Calculated properties

- ZrSiC2 (space group P63mc): GLLB-SC directionally averaged hole effective mass (harmonic mean) 0.942 m_e
- vacancy-ordered double perovskite Cs₂ZrCl₆: PBEsol volume per atom 31.4 Å³ per atom; vs experiment: volume = 31.31 Å³/atom (diffraction)
- Ba1 Cl1 F1 (space group F4̄3m), 8 GPa: PBE0 calculated smallest direct gap 8.973 eV
- Re1 Se4 Sn1 (space group P2/m): LDA (remark: doubtful: it includes the strain energy of another functional's geometry) formation energy per atom -0.18 eV per atom
- ordered Sn₀.₁₂₅Si₀.₈₇₅C (space group P3m1): PBE directionally averaged hole effective mass (harmonic mean) 0.625 m_e
- Al1 In1 O3 (space group R3): PBE (remark: doubtful) directionally averaged hole effective mass (harmonic mean) 2.815 m_e
- Sr2MnFeO6 (space group P4/mmm): LDA+U net magnetic moment μ 0.72 μB per atom
- N2 Ni1 Si1 (space group P3m1), applied [112̄0]–[0001] shear of +3%: PBE electronic DOS g(E_F) 0.601 states/eV per atom, mean magnitude of the group velocity on the Fermi surface 2.528 10⁵ m/s
- C1 Cs1 N1 Se1 (space group Pnma): MACE-MPA-0 (machine-learned potential) lowest ω_opt(Γ) (< 0 if imaginary) 20.88 cm^-1
- Ba2ZrTiO6 (space group Pmm2), started as Pm: PBE (remark: doubtful: it includes the strain energy of another functional's geometry) formation energy per atom -3.17 eV per atom
- Co2 Fe2 N1 (space group P4/mmm): MACE-MPA-0 (machine-learned potential) elastic stiffness constant C44 91.85 GPa, VRH Poisson's ratio 0.302, longitudinal wave speed c_L in a polycrystal 6.633 km/s, polycrystalline transverse sound velocity 3.531 km/s, Debye temperature Θ_D from the average sound velocity 536.2 K
- TiPdZn2 (space group P4/mmm), on the lattice of TiNiZn2: PBEsol mean nearest-neighbour (NN) spacing 2.562 Å, ⟨d_NN⟩ (Pd site, 8-fold coordination) 2.536 Å
- Au1 Cu1 Ni2 Sn2 (space group P3̄m1): PBE volume per atom 15.8 Å³ per atom
- half-Heusler MgCuBi (space group F4̄3m): SevenNet-0 (machine-learned potential) (remark: without LO-TO splitting) maximum zone-center phonon frequency (no LO-TO splitting) 164 cm^-1
- ordered ZnS₀.₂Se₀.₆Te₀.₂ (space group Imm2), -1.5% (001) biaxial strain: PBEsol calculated energy band gap 0.99 eV
- ordered Hf₀.₅Zr₀.₅MoO₄ (space group C222): r2SCAN net magnetic moment μ 0.33 μB per atom